GeS (space group P3m1), 2D sheet, layer count 5 by rVV10 (remark: doubtful) -> work function Φ 6.0 eV; vs observed: GeS (Pnma): work function 5.32 eV (photoemission)
CaPtAs (space group P-6m2), (11-20) surface, 6.3 Å slab by r²SCAN -> work function Φ 3.6 eV
TiRhP (space group P-62m), (10-10) surface, 10.8 Å slab by HSE -> work function Φ 3.6 eV
Zr3Co2Cu3 (space group P-62m), (10-10) surface, 17.0 Å slab by HSEsol -> work function Φ 3.7 eV
Pd7InSb2 (space group I4/mmm), (100) surface, 6.0 Å slab by r²SCAN -> work function Φ 4.4 eV
YNi4Ga2Al (space group R-3m), (11-20) surface, 4.0 Å slab by GGA-PBEsol -> work function Φ 4.4 eV
IrCo5Al6 (space group Cmmm), (010) surface, 18.2 Å film by HISS -> work function Φ 4.7 eV
IrAl2 (space group P-62m), (10-10) surface, 18.4 Å slab by r²SCAN -> work function Φ 4.7 eV
V5S4 (space group I4/m), (101) surface, 11.8 Å slab by HISS -> work function Φ 3.8 eV
Fe5Co3Pt2 (space group P4/mmm), (101) surface, 10.8 Å slab by HSE -> work function Φ 4.2 eV
CrSb3S8 (space group R-3m), sheet, 2 layers by HSE -> work function Φ 5.5 eV
Nb2Au, (100)-cut slab, ≈8 Å thick, Nb → W substitution at the outermost Nb sites by TM -> work function Φ 4.3 eV
GdHg (space group Pm-3m), (110) surface, 15.7 Å slab by r²SCAN -> work function Φ 3.4 eV
ScPdSi (space group Pnma), (001) surface, 7.5 Å slab by HSE -> work function Φ 3.4 eV
Ag5Al3, (100)-cut slab, film thickness ca. 9 Å, Miller indices {103} in the underlying tetragonal lattice, Au substitution at the outermost Ag positions by HSE -> work function Φ 4.5 eV
Ba2Au5Ga, (100) film, about 10 Å thick (on the ordered crystal's own axes) by GGA-PBEsol -> work function Φ 3.9 eV
Ti3IrCo2 (space group P-3m1), (10-10) surface, 7.3 Å slab by BEEF-vdW (remark: doubtful) -> work function Φ 4.2 eV
Y3Ni2Si2 (space group Immm), (010) surface, 4.1 Å slab by r²SCAN -> work function Φ 3.3 eV
Ru2AlP (space group Cmcm), (100) surface, 4.6 Å slab by r2SCAN+rVV10 -> work function Φ 4.4 eV
Co2Pt, (001) film, about 11 Å thick, with Fe for the outermost Co by mBEEF -> work function Φ 5.1 eV
NiSi2 (space group Fm-3m), (311) surface, 9.8 Å slab by GGA-PBEsol -> work function Φ 5.0 eV; vs observed: NiSi2 (Fm-3m): work function 5.03 eV
Y4Sc3 (space group I4/mmm), (101) surface, 6.8 Å slab by optPBE-vdW -> work function Φ 3.2 eV
La6AgIn5 (space group Cmmm), (010) surface, 8.2 Å slab by GGA-PBEsol -> work function Φ 3.4 eV
PdGaF6 (space group P-1), (010) surface, 3.7 Å film by r2SCAN+SOC -> work function Φ 9.8 eV
Mg3Sc4Hf (space group P4/mmm), (110) surface, 11.4 Å slab by GGA-PBEsol -> work function Φ 3.5 eV
MgRuO4 (space group P2/c), (001) surface, 12.6 Å film by optB86b-vdW -> work function Φ 5.9 eV
Nb3MoCN2 (space group Immm), (100) surface, 10.9 Å film by HSE -> work function Φ 3.3 eV
Ag7Cu3 (space group P4/mmm), (110) surface, 4.0 Å slab by optB88-vdW -> work function Φ 4.6 eV
Mg2Eu, (10-10)-cut slab, ≈11 Å thick, Eu → Sr substitution at the outermost Eu sites by GGA-PBEsol -> work function Φ 2.8 eV
InSnSe3 (space group P-1), (001) surface, 14.4 Å slab by optPBE-vdW -> work function Φ 5.3 eV
Ti3Cu (space group P4/mmm), (110) surface, 8.1 Å slab by GGA-PBEsol -> work function Φ 4.0 eV
ZrIr (space group Cmcm), (001) surface, 4.3 Å slab by r2SCAN+SOC -> work function Φ 3.9 eV